{"formula": "KCaAlTe3", "sg": "Cmcm", "xc": "r2SCAN+rVV10", "volume per atom [Å³/atom]": 34.1}
{"formula": "Ag4CuCl8", "sg": "C2/m", "xc": "r2SCAN+U+rVV10", "volume per atom [Å³/atom]": 22.5}
{"formula": "Rh2B", "sg": "Pnma", "xc": "r²SCAN", "volume per atom [Å³/atom]": 11.5}
{"formula": "Rh3PdPt3", "sg": "R-3", "xc": "r²SCAN", "volume per atom [Å³/atom]": 14.7}
{"formula": "SrNi2RhGa4", "sg": "R-3m", "xc": "r²SCAN", "volume per atom [Å³/atom]": 17.1}
{"formula": "TlYGeBr6", "sg": "P312", "xc": "r2SCAN+rVV10", "volume per atom [Å³/atom]": 34.7}
{"formula": "K2GaAs2", "sg": "P2_1/c", "xc": "r2SCAN+rVV10", "volume per atom [Å³/atom]": 30.8, "observed": "volume 31.43 Å³/atom (diffraction)"}
{"formula": "CuMn2(AsO4)2", "sg": "P-1", "xc": "r2SCAN+U", "volume per atom [Å³/atom]": 12.7}
{"formula": "RbCuF5", "sg": "P4/mmm", "xc": "r²SCAN", "volume per atom [Å³/atom]": 16.4}
{"formula": "Ba(OH)2", "sg": "P21/c", "xc": "r²SCAN", "volume per atom [Å³/atom]": 12.4, "observed": "volume 12.65 Å³/atom (10 K, diffraction)"}
{"formula": "Ba8Bi4OF2", "sg": "I4/mmm", "xc": "r2SCAN+rVV10", "volume per atom [Å³/atom]": 34.9}
{"formula": "BaCuSi", "sg": "P2_13", "xc": "r²SCAN", "volume per atom [Å³/atom]": 24.1}
{"formula": "HfTiGe", "sg": "P-62m", "xc": "r²SCAN", "volume per atom [Å³/atom]": 17.6}
{"formula": "YRu2GeC", "sg": "Cmcm", "xc": "r²SCAN", "volume per atom [Å³/atom]": 15.6}
{"formula": "Nb12Sn3Bi", "sg": "Pmmm", "xc": "r²SCAN", "volume per atom [Å³/atom]": 18.8}
{"formula": "Y2Cu3In", "sg": "Fmmm", "xc": "r²SCAN", "volume per atom [Å³/atom]": 20.2}